Calculated properties

HSE06@PBE run on orthorhombic ordered In0.5Al0.5P0.5As0.5 (Pmm2), -4.5% equibiaxial strain in (001), other strain components zero finished: computed smallest direct gap = 2.215 eV
vdW-DF-cx run on hexagonal ordered Zr0.5Ti0.5Ge (P-6m2), initial space group P3m1 finished: density of states within about 0.2 eV of the Fermi level = 0.227 states/eV per atom, energy relative to the P-6m2 structure = 0.31 meV/atom
r²SCAN+D3(BJ) run on trigonal Cd2ZnSTe2 (P3m1) finished: bulk modulus = 48 GPa
optB88-vdW run on rhombohedral SnGeBi2Te5 (R3m) finished: bulk modulus = 28 GPa
MACE-MPA-0+D3(BJ) (machine-learned potential) run on TiSn3S3Se5 (P3m1) finished: lowest optical phonon at the zone centre (negative if imaginary) = 14.51 cm⁻¹
LDA run on tetragonal NaAgO (P-42m) (remark: doubtful: it includes the strain energy of another functional's geometry) finished: formation energy = -0.72 eV per atom
rev-vdW-DF2 run on rhombohedral ordered MnPS1.5Se1.5 (R3), +3% biaxial strain parallel to (0001) finished: lattice constant a = 6.361 Å, lattice constant c = 19.09 Å, density = 3.761 g/cm³, mean distance to the nearest neighbour = 2.244 Å, shortest distance from P to its first shell of neighbours = 2.070 Å, longest distance from P to its first shell of neighbours = 2.233 Å
TPSS run on indium monoselenide, nanosheet, biaxially strained in plane by +0.75% finished: hole mass (harmonic mean over directions) = 3.625 m_e, energy relative to the unstrained cell = 0.555 meV/atom, mean in-plane stress, positive in tension = 0.443 N/m
PBE run on monoclinic Sc3AlO6 (Cm) finished: density = 3.704 g/cm³, mean distance to the nearest neighbour = 1.979 Å, lattice constant a = 11.43 Å, lattice constant b = 3.108 Å, lattice constant c = 6.761 Å, β of the conventional cell = 105.8 °
PET-OMat-S (machine-learned potential) run on SnSb2Te4, sheet finished: lowest optical phonon at the zone centre (negative if imaginary) = 29.89 cm⁻¹
PBE+D3 run on wurtzite AlN (P63mc), on the lattice of GaN finished: mean electronic relative permittivity = 4.803, long-wavelength refractive index (mean over directions) = 2.192, birefringence (extraordinary less ordinary index) = 0.057; vs experiment: unstrained AlN (P63mc): electronic permittivity 4.6; unstrained AlN (wurtzite, P63mc): refractive index 2.15 (300 K, infrared)
HSE06 run on wurtzite cadmium telluride (P63mc), initially wurtzite finished: computed band gap = 1.40 eV; vs experiment: CdTe (wurtzite, P63mc): band gap 1.53 eV (nanostructure, micro-photoluminescence)
r²SCANh run on layered lithium cobalt oxide (R-3m), ε = +4.5% along [0001], all other strain components zero finished: computed band gap = 3.28 eV
EAM (force field) run on monoclinic TaW3Mo2 (Cm), uniaxially strained by -1% along [010] finished: energy relative to the unstrained cell = 1.685 meV/atom, uniaxial stress, positive in tension = -3.331 GPa
PBEsol run on monoclinic PtNi3Ge4 (Pm), +2.25% equibiaxial strain in (100), other strain components zero finished: density of states within about 0.2 eV of the Fermi level = 0.361 states/eV per atom, mean in-plane stress, positive in tension = 6.481 GPa
LDA run on YAl3O6 (R3), -3.6% uniaxial strain along [0001] finished: lattice constant a = 5.016 Å, lattice constant c = 12.56 Å, density = 4.839 g/cm³, mean distance to the nearest neighbour = 1.882 Å, shortest distance from Y to its first shell of neighbours = 2.123 Å, longest distance from Y to its first shell of neighbours = 2.123 Å